DFT results

crystal; space group; functional; average volume per atom [Å3/atom]; experimental value
AsTe2Tl; R-3m; HSE06; 30.6; -
Sr4AsPClBr; P2/m; HSE06; 31.8; -
Ga3KNa2Te6; C2/m; PET-MAD-S 1.6 (machine-learned potential); 28.9; -
CrTa5; Cmmm; r2SCAN; 17.0; -
BiO2S3SbSr2; Cm; PBEsol; 21.7; -
SbScSe3; P2_1/m; PET-OMAD-S+D3(BJ) (machine-learned potential); 24.1; -
NbTaTi; I4mm; r2SCAN; 17.7; -
FLi; -; r2SCAN; 7.9; volume = 8.17 Å³/atom (diffraction)